First-principles data

[r2SCAN+rVV10] ZrWTe4 (P312): atomic volume = 29 A^3/atom
[r2SCAN+rVV10] NiScSe (P4/nmm): atomic volume = 18 A^3/atom
[r2SCAN+U] CoF₃ (I4₁/a): atomic volume = 17 A^3/atom [experiment: CoF3 (R-3c): volume = 12.09 Å³/atom (diffraction)]
[DFT-r2SCAN] CsSeO2F (Pnma): atomic volume = 20 A^3/atom
[DFT-r2SCAN] Al₂SnSi₂ (I4₁/amd): atomic volume = 24 A^3/atom
[r2SCAN+rVV10] TiSb₂O₇ (P2₁2₁2), spin-unpolarized: atomic volume = 11 A^3/atom
[DFT-r2SCAN] In5Si2 (P-3m1): atomic volume = 26 A^3/atom
[r2SCAN+rVV10] ordered NiHf₀.₅Zr₀.₅S₃ (P3̄m1): atomic volume = 19 A^3/atom
[DFT-PBEsol] Tm₂OsTe (P6₃/mmc): atomic volume = 25 A^3/atom
[DFT-r2SCAN] Ti₂Zn₃Sn (P6̄2m): atomic volume = 17 A^3/atom
[DFT-r2SCAN] Fe₂P₃O₁₀Cl (Pc): atomic volume = 15 A^3/atom
[r2SCAN+rVV10] ZrSnW₂N₆ (R3): atomic volume = 12 A^3/atom
[DFT-r2SCAN] Ba₃La₂Sb₄ (P2₁/m): atomic volume = 38 A^3/atom
[DFT-r2SCAN] Mo₉Ge (P4₂/mmc): atomic volume = 16 A^3/atom
[DFT-r2SCAN] W3SiN5 (P-31m): atomic volume = 11 A^3/atom
[r2SCAN+U+rVV10] MnRuO₃(SO₄) (P1̄): atomic volume = 12 A^3/atom
[DFT-r2SCAN] NiPd6Tl (P4/mmm): atomic volume = 15 A^3/atom
[DFT-r2SCAN] SrTi₃Au₅ (P2₁/m): atomic volume = 20 A^3/atom
[r2SCAN+U] ScWO₃ (R3̄): atomic volume = 12 A^3/atom
[DFT-r2SCAN] KGe₃N₃ (P2₁/c): atomic volume = 16 A^3/atom
[r2SCAN+rVV10] LaCuSiTe₄ (Cmm2): atomic volume = 31 A^3/atom
[r2SCAN+rVV10] NaBi₂InSe₄ (R3̄m): atomic volume = 27 A^3/atom
[r2SCAN+U] NiHf₂O₆ (P1̄): atomic volume = 12 A^3/atom
[r2SCAN+rVV10] GeSe₂ (P4₂/nmc), spin-unpolarized: atomic volume = 26 A^3/atom